## antiperovskite Na3HSe
hybrid DFT (HSE06) results
calculated band gap: 3.84 eV

## tetragonal Be2Si2C3 in I-4m2
GW (G0W0 from r2SCAN) results
calculated band gap: 1.81 eV

## Ta2AsTe in P-6m2
DFT (r2SCAN) results
calculated band gap: 0.00 eV

## monoclinic InPSe2S2 in C2
an optimally tuned hybrid with spin-orbit coupling results
calculated band gap: 3.26 eV

## rhombohedral Ba3SiO in R-3c
DFT (r2SCAN) results
calculated band gap: 0.29 eV
observed: Ba3SiO (orthorhombic inverse perovskite, Pnma): band gap = 0.62 eV (ceramic, 300 K, diffuse reflectance)

## monoclinic Sr3LaBi3 in C2
hybrid DFT (HSE06) results
calculated band gap: 0.89 eV

## tetragonal HgBeTe2 in I-42d
DD-r2SCANH with spin-orbit coupling results
calculated band gap: 1.65 eV

## monoclinic HfTaO3N in P2_1
hybrid DFT (HSE06) results
calculated band gap: 4.22 eV
observed: Ta0.5Hf0.5N0.5O1.5 (alloy, P21/c): band gap = 2.27 eV (diffuse reflectance)